Calculated properties

RuSi in Pnma by hybrid DFT (HSE06) -> mean atomic volume 13 A^3/atom
In3NSb2 in P3m1 by DFT-PBEsol -> mean atomic volume 28 A^3/atom
SrAg2In in F-43m by PET-OMAD-S (machine-learned potential) -> mean atomic volume 23 A^3/atom
Cd2Hg2SSeTe2 in Amm2 by mBEEF -> mean atomic volume 31 A^3/atom
KLaHgBr6 in P312, at 1 GPa by hybrid DFT (HSE06) -> mean atomic volume 36 A^3/atom
NbAu2 in I4/mmm by BLYP -> mean atomic volume 19 A^3/atom [experiment: NbAu2 (P6/mmm): volume 16.89 Å³/atom (diffraction)]
AuIrS2 in R-3m, +2% uniaxial deformation along [0001] by PET-OMAD-S+D3(BJ) (machine-learned potential) -> mean atomic volume 18 A^3/atom
Fe3Pt6Mn2Ni in C2/m by HISS (remark: not the ground state; doubtful: the cell isn't fully relaxed) -> mean atomic volume 15 A^3/atom
rhombohedral Bi in R-3m by PET-OMAD-S (machine-learned potential) -> mean atomic volume 34 A^3/atom [experiment: volume 35.38 Å³/atom (diffraction)]
ZrSnSe4 in P2/m by rev-vdW-DF2 -> mean atomic volume 27 A^3/atom
chalcopyrite silver gallium selenide by PET-OMAD-S (machine-learned potential) -> mean atomic volume 24 A^3/atom [experiment: volume 24.26 Å³/atom (diffraction)]
ordered SrGa0.5Al0.5 in R3m by rVV10 -> mean atomic volume 35 A^3/atom
TaRuN in P4/nmm by DFT (LDA) -> mean atomic volume 12 A^3/atom
P2Te2O7 in C2/m by DFT (r2SCAN) -> mean atomic volume 16 A^3/atom
MgPb3S3Se in R3m by DFT-PBEsol -> mean atomic volume 24 A^3/atom
ordered Hf0.5Zr1.5Zn in P4mm by mBEEF -> mean atomic volume 20 A^3/atom